Calculated properties

compound; space group; system; functional; remark; result; experimental value
potassium tetraselenotungstate; Pnma, No. 62; -; r2SCAN+rVV10; -; "G 9 GPa; Young's modulus E 23 GPa"; -
MnP-type zirconium monotelluride; -; -; the Boltzmann equation for a metal (on r2SCAN's electron-phonon coupling, with PBEsol's spin-orbit correction); -; "electron mean free path λ at room temperature (r2SCAN, with any SOC correction) 5.6 nm; phonon contribution to the electrical resistivity at room temperature at the r2SCAN level, with any spin-orbit coupling (SOC) correction included 85.60 uOhm cm; r2SCAN resistivity of a square wire of width 8 nm at room temperature, including any spin-orbit correction 105.6 uOhm cm; Drude transport lifetime τ_tr at room temperature 15.0 fs; ratio of worst-direction to best-direction resistivity in r2SCAN, after any SOC correction 1.57; ρ_ph(300 K) along the best-conducting direction (r2SCAN, SOC-corrected where applicable) 73.90 uOhm cm"; -
pseudowollastonite (monocalcium silicate); C2/c, No. 15; (113)-oriented surface; r2SCAN+rVV10; may be polar; surface energy per unit area 1.15 J m-2; -
Ag2Al2Te3S; C2, No. 5; temperature: 300, mass of: Al, mass: 107.9; Boltzmann equation in r2SCAN, with Al's mass set to 107.9; -; "relative coherence contribution to the lattice thermal conductivity at room temperature (BTE, r2SCAN, one element's mass changed) 6.90 %; four-phonon scattering fraction for heat-carrying modes at room temperature from the Boltzmann transport equation with r2SCAN and an altered atomic mass for one element 20.1 %; phonon mean free path at 50% cumulative lattice thermal conductivity at room temperature (BTE, r2SCAN, one element's mass changed) 46.6 nm; a-axis lattice thermal conductivity κ_lat at room temperature with mass substitution on one element (r2SCAN, phonon BTE) 1.27 W/(m·K); r2SCAN lattice thermal conductivity κ_lat in the b direction at room temperature from the Boltzmann transport equation with one element's mass altered 1.16 W/(m·K); r²SCAN Boltzmann transport lattice thermal conductivity κ_lat along c at room temperature with an artificial mass for one element 1.19 W/(m·K)"; -
magnesium manganese orthosilicate; Pnma, No. 62; -; hybrid DFT (HSE06); -; "highest zone-centre vibrational wavenumber from HSE06, excluding the LO shift 979 1/cm; integrated molar absorption coefficient of the strongest IR line at the HSE06 level 741 km/mol per formula unit; summed intensity of all IR-active modes per unit volume with the HSE06 hybrid functional 56.28 km/mol per Å³; HSE06 intensity of the strongest IR band as a share of the total IR intensity 17 %; frequency ω of the mode with the highest IR intensity at the HSE06 level 871 1/cm"; -
BeZnSn2Sb4; I-4, No. 82; -; DFT (r2SCAN); -; E_f -0.07 eV per atom; -
Ag2BeSnS4; I-42m; -; DFT (r2SCAN); -; total magnetic moment per atom 0.00 μB per atom; -
beta-sodium vanadium trioxide; -; temperature: 300, mass of: Na, mass: 7.0; Boltzmann equation in r2SCAN, with Na's mass set to 7; -; "relative coherence contribution to the lattice thermal conductivity at room temperature (BTE, r2SCAN, one element's mass changed) 17.63 %; four-phonon scattering fraction for heat-carrying modes at room temperature from the Boltzmann transport equation with r2SCAN and an altered atomic mass for one element 20.8 %; phonon mean free path at 50% cumulative lattice thermal conductivity at room temperature (BTE, r2SCAN, one element's mass changed) 4.1 nm; a-axis lattice thermal conductivity κ_lat at room temperature with mass substitution on one element (r2SCAN, phonon BTE) 1.72 W/(m·K); r2SCAN lattice thermal conductivity κ_lat in the b direction at room temperature from the Boltzmann transport equation with one element's mass altered 4.28 W/(m·K); r²SCAN Boltzmann transport lattice thermal conductivity κ_lat along c at room temperature with an artificial mass for one element 1.11 W/(m·K)"; -
Cu2Ga2Te3S; C2, No. 5; temperature: 300, mass of: S, mass: 127.6; Boltzmann equation in r2SCAN, with S's mass set to 127.6; -; "relative coherence contribution to the lattice thermal conductivity at room temperature (BTE, r2SCAN, one element's mass changed) 1.12 %; four-phonon scattering fraction for heat-carrying modes at room temperature from the Boltzmann transport equation with r2SCAN and an altered atomic mass for one element 12.6 %; phonon mean free path at 50% cumulative lattice thermal conductivity at room temperature (BTE, r2SCAN, one element's mass changed) 100.2 nm; a-axis lattice thermal conductivity κ_lat at room temperature with mass substitution on one element (r2SCAN, phonon BTE) 8.17 W/(m·K); r2SCAN lattice thermal conductivity κ_lat in the b direction at room temperature from the Boltzmann transport equation with one element's mass altered 7.50 W/(m·K); r²SCAN Boltzmann transport lattice thermal conductivity κ_lat along c at room temperature with an artificial mass for one element 7.57 W/(m·K)"; -
kyanite (Al2SiO5); P-1, No. 2; -; r2SCAN+rVV10; -; LTC in the direction of easiest heat flow at room temperature from the phonon Boltzmann equation at the r2SCAN level 29.12 W/(m·K); -
AgInSeS; I212121, No. 24; temperature: 300; Boltzmann equation in PET-OMat, on a structure that the potential relaxed and DFT didn't; -; "direction-averaged lattice thermal conductivity at room temperature from the phonon BTE with a machine-learning interatomic potential 1.02 W/(m·K); lattice thermal conductivity along the most conductive direction at room temperature from the Boltzmann transport equation with a machine-learned potential 1.12 W/(m·K); MLIP-BTE phonon thermal conductivity at room temperature, minimised over all directions 0.92 W/(m·K); κ_L,max/κ_L,min at room temperature (MLIP, BTE) 1.22; average lattice thermal conductivity without isotope scattering at room temperature from the Boltzmann transport equation with a machine-learned interatomic potential 1.02 W/(m·K); mean ratio of phonon linewidth to phonon frequency at room temperature from the Boltzmann equation with MLIP force constants 4.82 %"; -
LiCa3Ni; P21/m, No. 11; -; DFT (r2SCAN); -; total magnetic moment per atom 0.00 μB per atom; -
HfTaC2; R-3m, No. 166; (10-14)-oriented surface; DFT (r2SCAN); -; electron work function 3.46 eV; -
SnVO4; Cmmm; temperature: 300; Boltzmann equation in the hybrid HSE06; without scattering by spins; "orientationally averaged κ_ph at room temperature from the BTE with HSE06 force constants 18.64 W/(m·K); lattice thermal conductivity along the least conductive direction at room temperature (BTE, HSE06) 13.33 W/(m·K); κ_ph anisotropy ratio (max/min, 300 K, HSE06-BTE) 1.79"; -
LiRhTiO4; Imma, No. 74; -; hybrid DFT (HSE06); -; total magnetic moment per atom 0.00 μB per atom; -
MgSb4Se7; P-3m1, No. 164; temperature: 900, bands: hse06, carriers: holes, doping: 19; AMSET without the carriers' screening of phonons (r2SCAN's bands fitted to HSE06's, with spin-orbit coupling); -; "hole mobility at 900 K (AMSET) 13 cm²/Vs; second-best-axis μ_p at 900 K computed with AMSET 13 cm²/Vs; polar optical phonon (POP) fraction of intrinsic hole scattering at 900 K 94 %; hole POP scattering rate at 900 K (undoped crystal) 196.8 per ps; hole mobility at p = 10¹⁹ cm⁻³ and 900 K (AMSET) 12 cm²/Vs; σ (p = 10¹⁹ cm⁻³, 900 K, AMSET) 21 S/cm"; -
Li3YIn4; I-4m2; -; r2SCAN+rVV10; -; total magnetic moment per atom 0.00 μB per atom; -
magnesium selenate; P2/c, No. 13; non-spin-polarized; r2SCAN+rVV10; -; E_f -1.45 eV per atom; MgSeO4 (phase not stated): formation enthalpy = -968.51 kJ/mol (298 K)
Ba3Nb6Si4O26; P-62m, No. 189; -; DFT (r2SCAN); -; total magnetic moment per atom 0.00 μB per atom; -
GaNbI8; Cmcm; (111) surface; r2SCAN+U; -; surface energy per unit area 0.03 J m-2; -
La3SnN; Pm-3m; -; r2SCAN+rVV10; -; peak separation of the ¹¹⁹Sn quadrupole doublet 0.00 mm/s; -
SrZnPF; P4/nmm, No. 129; (114)-oriented surface; DFT (r2SCAN); -; surface energy per unit area 0.79 J m-2; -
barium yttrium oxide; Pnma, No. 62; element: Ba; r2SCAN, harmonic; -; RMS displacement of Ba along one axis at 298 K (r2SCAN) 0.079 angstrom; -
scandium pyrosilicate; P21/c, No. 14; -; DFT (r2SCAN); -; "G 81 GPa; Young's modulus E 208 GPa"; Sc2Si2O7 (beta (type C), C2/m): Young's modulus = 229 GPa (ceramic, 300 K, nanoindentation)
Cd2TeSe; P-4m2, No. 115; -; perturbation theory (r2SCAN); -; optical dielectric constant (AMSET input) 7.1; -
Au2SiO3; Cmcm, No. 63; (110)-oriented surface; DFT (r2SCAN); -; surface energy per unit area 0.51 J m-2; -
ScInS3; R-3, No. 148; -; r2SCAN+rVV10; -; bulk modulus B_0 88 GPa; -
V5C2; C2/m, No. 12; (150)-oriented surface; DFT (r2SCAN); -; surface energy per unit area 3.18 J m-2; -
potassium tetrafluorocuprate(II); Cmce, No. 64; -; r2SCAN+U; -; cell volume per atom 15.5 A^3/atom; volume = 15.85 Å³/atom (diffraction)
Al6C3N2; R-3m; temperature: 300; hybrid DFT (HSE06); -; lattice thermal conductivity along the c axis at room temperature (BTE, HSE06) 23.02 W/(m·K); -
Ti2SnSi3; C2221; -; DFT (r2SCAN); -; E_f -0.33 eV per atom; -
Hf2TaMn3; P63/mmc, No. 194; -; DFT (r2SCAN); -; cell volume per atom 16.7 A^3/atom; -